First-principles data

Formula  Symmetry  Case  Functional  Remark  Result  measured
high-pressure clinoenstatite (MgSiO3)  -  -  r²SCAN  -  electronic permittivity by r2SCAN 2.78  MgSiO3 (Pbca): electronic permittivity = 2.66 (along c, 60 K, polarised infrared reflectance)
Cu2NiCl6  C2/m  (40-1) surface plane  r²SCAN+U  -  surface energy 0.1 J/m2  -
Sb2Si3S6  P-1  -  r²SCAN+rVV10  -  formation energy -0.6 eV/atom  -
TiNb5C4  C2/m  (11-2) surface plane  r²SCAN  -  surface energy 2.2 J/m2  -
Cs2K2LiInSn3  Cc  -  r²SCAN  -  formation energy -0.4 eV/atom  -
ErMn3B  P4mm  -  r²SCAN  4f moments left out  largest atomic moment 2.93 μB; magnetisation 1.37 T; size of the spin polarisation at Fermi level 58 %  -
ScFeC2  P63/mmc  -  GGA-PBEsol  -  largest atomic moment 1.35 μB; magnetisation 0.43 T; size of the spin polarisation at Fermi level 5 %; lead of parallel spins over the best other order 7 meV per magnetic atom  -
Ga2HfO5  Cmcm  -  r²SCAN  -  formation energy -2.6 eV/atom  -
Mn2CoGa  Cmcm  -  r²SCAN  -  density 7.58 g/cm³; energy above competing phases -48 meV/atom; cohesive energy 3.78 eV/atom; states at Fermi level 0.40 per eV per atom  -
Cr2RuSb6  P21/c  -  r²SCAN+rVV10  -  volume 22 Å³/atom  -
CaTh2Sc  P21/m  -  r²SCAN  -  largest atomic moment 0.27 μB; magnetisation 0.02 T; size of the spin polarisation at Fermi level 6 %  -
Be4P2S  R-3m  -  r²SCAN+rVV10  -  formation energy -0.3 eV/atom  -
ordered GeSe0.5S0.5  P21/c  -  rev-vdW-DF2  -  formation energy -0.3 eV/atom  -
Mg3Mn2N4  Cmcm  -  r²SCAN  -  density 4.20 g/cm³; energy above competing phases 98 meV/atom; cohesive energy 4.15 eV/atom  -
B2N2Se  P1  -  HSE  -  calculated least direct gap 2.86 eV  -
Na2Ba2Sr5Si16  P1  -  r²SCAN  -  magnetic moment 0.0 μB/atom  -
LiAlO2  I-42d  -  r²SCAN+rVV10  -  magnetic moment 0.0 μB/atom  -
VCuSi2  C2  -  r²SCAN  the magnetic order is undecided  magnetic moment 0.1 μB/atom  -
BiMo2O7  P-1  -  r²SCAN+rVV10  -  density 5.87 g/cm³; energy above competing phases 100 meV/atom; cohesive energy 5.33 eV/atom  -
GaO  Pnma  -  HSE  -  calculated band gap 3.5 eV  -
Na2CrN2  Ibam  (010) surface plane  GGA-PBEsol  -  work function 1.7 eV  -
FeGa2  Fddd  -  r²SCAN  -  largest atomic moment 2.18 μB; magnetisation 0.00 T; lead of parallel spins over the best other order -213.1 meV per magnetic atom  -
NaAuHfO3  Imma  -  r²SCAN  -  calculated least direct gap 2.20 eV  -
BF3·HF  P-1  -  r²SCAN+rVV10  -  formation energy -2.5 eV/atom  -